LDA gives NiAs-type CuSn a volume of 18 Å^3/atom. Experimentally, it has a volume of 19.33 Å³/atom (diffraction). PET-MAD-S 1.6 (machine-learned potential) gives AlLi<sub>4</sub>O<sub>6</sub>Ta [Amm2] ((100)-plane biaxial strain: +1.5%) a volume of 11 Å^3/atom.